First-principles data

PrPd2Al3 (P6/mmm) by DFT (r2SCAN) → modulus of rigidity 61 GPa, Young's modulus of elasticity 157 GPa
FrUTaO6 (P2/c) by DFT (r2SCAN) → modulus of rigidity 62 GPa, Young's modulus of elasticity 153 GPa
Tm6Zn23 (Fm-3m) by DFT (r2SCAN) → modulus of rigidity 50 GPa, Young's modulus of elasticity 126 GPa
Li2CaSnS4 (I-42m) by DFT (r2SCAN) → modulus of rigidity 14.4 GPa, Young's modulus of elasticity 38 GPa
PdAsS (P213) by DFT (r2SCAN) → modulus of rigidity 41 GPa, Young's modulus of elasticity 110 GPa
cuprite Cu2O by DFT (r2SCAN) → modulus of rigidity 7 GPa, Young's modulus of elasticity 22 GPa [experimental value: shear modulus = 10.3 GPa (single crystal, ultrasonic), Young's modulus = 30.1 GPa]
Li3TmZn5 (P-3m1) by DFT (r2SCAN) → modulus of rigidity 32 GPa, Young's modulus of elasticity 80 GPa
LiNbO3-type LiTaO3 by DFT (r2SCAN) → modulus of rigidity 93 GPa, Young's modulus of elasticity 226 GPa [experimental value: shear modulus = 92.02 GPa (trigonal, 298 K, Hill average of measured adiabatic single-crystal elastic constants), Young's modulus = 200 GPa (approximate value)]